How well do first-principles methods describe Ce3Ru4Al12 (P63/mmc)?

### Volume
| source | value | notes |
|---|---|---|
| expt. | 17.14 Å³/atom | diffraction |
| DFT-r2SCAN | 17.05 Å³/atom | calculated |